Calculated properties

[DFT-PBE] bismuth chromite (BiCrO3) (R32): net moment = 0.60 μB per atom [experiment: BiCrO3 (C2/c): saturation moment per atom 0.01 μB (in a saturating field, approximate weak net moment of antiferromagnet, below 120 K)]
[SevenNet-0 (machine-learned potential)] C1 Hf1 Mo1 (P3m1), Zr incorporated on the Hf sublattice, substitution level 1/9: substitution energy = 0.23 eV
[DFT-r2SCAN] breithauptite (nickel antimonide): volume = 17.1 Å³ per atom [experiment: volume 17.28 Å³/atom (diffraction)]
[DFT-PBEsol] ordered In0.5Ga0.5N (P-4m2): volume = 13.3 Å³ per atom
[DFT-PBEsol] Cu3Ge (P-6m2), As substituting for Ge, 1 in 9: lattice constant a = 2.697 Å, lattice constant c = 8.192 Å, mean distance from the doped site to its 12 nearest neighbours = 2.668 Å, change in volume per atom = 0.427 %
[DFT-PBEsol] niobium pentoxide (Nb2O5), neutral missing Nb atom (5-fold site) in a sheet, oxygen-rich, 28 atoms/cell: defect formation energy = 4.63 eV
[PBE+D3(BJ)] niobium diselenide (NbSe2) (P63/mmc), two-dimensional (2D) nanosheet, 5-layer: work function = 5.59 eV [experiment: NbSe2 (P63/mmc): work function 5.9 eV]
[SevenNet-l3i5 (machine-learned potential)] RuNiGe2 (P21): shear modulus (Hill average) = 37.92 GPa, Young's modulus (Hill average) = 104.3 GPa
[PET-OMat-S (machine-learned potential)] Rh2CoNi2Al5 (C2/m), (100) surface, 5.9 Å film: surface energy = 1.80 J/m²
[MACE-MPA-0 (machine-learned potential)] ordered Cs0.5Rb2.5AuGe4 (Pmm2): bulk modulus = 18 GPa
[DFT-r2SCAN] 2H beta-gallium selenide, two-dimensional (2D) nanosheet, 2-layer: ionization potential = 5.77 eV [experiment: GaSe (P-6m2): ionisation energy 5.4 eV (ultraviolet photoemission in ultrahigh vacuum)]
[AM05] Pd6Te5Se (R32) (remark: doubtful: it includes the strain energy of another functional's geometry): energy of formation = -0.35 eV per atom
[DFT-PBE] ordered Cd0.25Zn0.75S (P3m1), (11-20) facet, t_film = 9.8 Å: surface energy = 0.33 J/m²
[WC] Bi2 O6 Pb1 Zr1 (R3), neutral missing Bi atom (site 1 of 2), periodic cell with 30 atoms: calculated widest gap near the Fermi level = 1.175 eV, calculated gap between filled and empty levels = 0.000 eV
[DFT-r2SCAN] Au1 Mn1 (Pm-3m), neutral missing Mn atom, manganese-rich, 32 atoms/cell (remark: doubtful: it includes the strain energy of another functional's geometry): defect formation energy = 0.94 eV
[DFT-PBE] InAl3As4 (Cm), (010) surface, 6.1 Å film: calculated band gap = 0.35 eV
[DFT-PBE] ordered Sn0.75Ge0.25O2 (I-42m): volume = 11.3 Å³ per atom
[DFT-PBE] Cr1 Mn1 Te2 (P-3m1), (11-20) facet, t_film = 6.3 Å: surface energy = 0.55 J/m²
[revPBE+U] Mg1 Ni1 O2 (R-3m): largest spin moment on one atom = 1.787 μB
[MACE-MPA-0 (machine-learned potential)] Cu4 Na1 S4 (P-3m1): energy of formation = -0.38 eV per atom
[DFT-r2SCAN] ZrTiSi4 (Amm2), neutral Si vacancy (site 4 of 4), 54-atom cell, from the pure elements (remark: doubtful: it includes the strain energy of another functional's geometry): defect formation energy = 1.35 eV
[DFT-PBEsol] Pt1 Se4 Sn1 (P2/m), As incorporated on the Se sublattice (next to 1 Pt and 2 Sn), substitution level 1/16 (remark: doubtful: it includes the strain energy of another functional's geometry): substitution energy = 0.86 eV
[DFT-HSE06] S1 Se2 Zn3 (P3m1), P incorporated on the S sublattice, substitution level 1/4 (remark: doubtful): net spin moment of the cell = 0.500 μB, largest spin moment on one atom = 0.075 μB
[DFT-PBE] alpha-zirconium (P63/mmc), (0001) facet, t_film = 10.2 Å: work function = 4.17 eV [experiment: Zr (P63/mmc): work function 4.21 eV (polycrystal, thermionic)]